Computed values

Hg2SiTe4 (space group Aem2) by M06-SX (remark: doubtful: it includes the strain energy of another functional's geometry) -> energy relative to the I-4 order 77.75 meV/atom
phenanthrene (C14H10) by r²SCAN+D3(BJ) -> lattice constant b 5.874 Å, lattice constant c 9.249 Å, density 1.310 g/cm³, mean distance to the nearest neighbour 1.137 Å, β of the conventional cell 97.01 °, shortest distance from C to its first shell of neighbours 1.080 Å; vs experiment: a = 8.472, b = 6.166, c = 9.467 Å (on the paper's own axes)
inverse Heusler Fe2CoSi (space group F-43m) by DFT (PBEsol) -> volume 10.6 Å³/atom
HgLi2SSe3Si (space group No. 8), Cm order with 50% unlike pairs by hybrid DFT (HSE06) -> calculated band gap 2.77 eV
VNbO4 (space group P21/m) by AM05 -> calculated band gap 0.00 eV
CHfN2Ti3 (space group No. 1), -2.4% uniaxial strain along [100], other dimensions held by MACE-MPA-0 (machine-learned potential) -> energy relative to the unstrained cell 7.438 meV/atom, uniaxial stress, positive in tension -8.708 GPa
Ag6CdGa (space group No. 123) by hybrid DFT (HSE06) (remark: without LO-TO splitting) -> highest zone-center phonon frequency 152 cm-1
ordered W0.5Mo0.5Pt (space group No. 65) by BEEF-vdW -> transverse speed of sound in a polycrystal 2.809 km/s, elastic Debye temperature 372.6 K
ordered In0.8Al0.2P (space group No. 119) by DFT (r2SCAN) -> volume 24.6 Å³/atom
C18H12N4 (space group P-1), +3% biaxial strain in the (001) plane, other dimensions held by HSE06+D3 (remark: doubtful) -> mean electron effective mass 1.61 m_e
AgFeO4 (space group No. 82), +1.6% biaxial strain in the (100) plane, other dimensions held by PBEsol+DMFT -> largest lasting moment of a d shell in the paramagnet 0.876 μB, largest instantaneous moment of a d shell 1.890 μB
ordered GaP0.2As0.4Sb0.4 (space group No. 119) by PET-OMAD-S+D3(BJ) (machine-learned potential) -> shear modulus (Hill average) 34.30 GPa, Young's modulus (Hill average) 87.48 GPa, elastic constant C11 118.1 GPa, elastic constant C12 26.62 GPa, elastic constant C13 50.23 GPa, elastic constant C33 93.81 GPa
MoNb2ReS8 (space group No. 156) by rVV10 -> density of states within about 0.4 eV of the Fermi level 0.529 states/eV per atom, largest spin moment on one atom 0.140 μB
HfPd5 (space group No. 65) by r²SCAN+rVV10 -> density of states within about 0.2 eV of the Fermi level 0.358 states/eV per atom
layered perovskite O4Sr2V by MVS -> density of states within about 0.2 eV of the Fermi level 0.290 states/eV per atom, spin polarisation near the Fermi level 92.09 %, largest spin moment on one atom 0.981 μB
Cu11Ir (space group No. 189), -1.5% biaxial strain in the (11-20) plane by DFT (LDA) -> density of states within about 0.4 eV of the Fermi level 0.415 states/eV per atom